rev-vdW-DF2 run on HgSbAs (space group R3m) finished: net magnetization = 0.00 Bohr magnetons per atom
r2SCAN run on BaCaSi (space group Pnma), (001) facet finished: specific surface energy = 0.62 J/m²
derived from the RPA on the spins' coupling (on r²SCAN+U's orbitals) run on KFe4Si3O12 (space group P1) finished: RPA energy of the ferromagnetic state relative to the most stable antiparallel order = 65 meV per magnetic atom
r²SCAN+rVV10 run on CuZn2AlTe4 (space group I-42m) finished: net magnetization = 0.00 Bohr magnetons per atom
r2SCAN run on NiCrTiS4 (space group Imma) finished: net magnetization = 0.28 Bohr magnetons per atom
r²SCAN+U run on Ba2CoO4 (space group P2_1/c) finished: maximum local moment m_max = 2.94 Bohr magnetons, Js = 0.00 T, energy of the lowest non-ferromagnetic order relative to the ferromagnetic state = -9 meV per magnetic atom; vs lab value: ordered moment 2.69 μB (monoclinic, single crystal, for Co, 5 K, single-crystal neutron diffraction)
r2SCAN run on beta-MnNi finished: net magnetization = 2.40 Bohr magnetons per atom
r2SCAN run on Mo6Fe7 mu phase, (20-25) facet finished: specific surface energy = 2.75 J/m²
r2SCAN run on TiTa8 (space group I4/mmm), (101) facet finished: specific surface energy = 2.58 J/m²
r²SCAN with independent particles and HSE06's gap, at 589 nm run on BaZnOS (space group Cmcm), gap: HSE06, wavelength: 589, thickness: 500 finished: refractive index at 589 nm (for photon energies below the direct gap) = 2.21, Δn at 589 nm (for hν < direct Eg) = 0.176
r²SCAN+rVV10 run on CaCd2As2 (space group P-3m1) finished: net magnetization = 0.00 Bohr magnetons per atom
TASK run on KNa4Cl5 (space group R-3m) finished: computed energy difference ΔEg between the smallest direct and fundamental band gaps in TASK = 0.00 eV
r²SCAN+U run on V2O3 (space group C2/c) finished: stabilization energy of the best altermagnetic state over the best non-altermagnetic state = -15.9 meV per magnetic atom
r2SCAN run on VCrC (space group P2_12_12) (remark: the magnetic order is undecided) finished: maximum local moment m_max = 0.71 Bohr magnetons, Js = 0.00 T, absolute value of the spin polarization at EF = 0.00 %, energy of the lowest non-ferromagnetic order relative to the ferromagnetic state = -3 meV per magnetic atom
r2SCAN run on Hf2ZrSi2 (space group P4/mbm) finished: ρ_calc = 9.21 g/cm3, energy relative to competing phases = 23 meV atom⁻¹, cohesive energy of the solid = 6.40 eV/atom, DOS(EF) = 0.68 per eV per atom
r2SCAN run on Mg16ZnAl12 (space group I-43m), no spin finished: atomic volume = 19.5 Å3/atom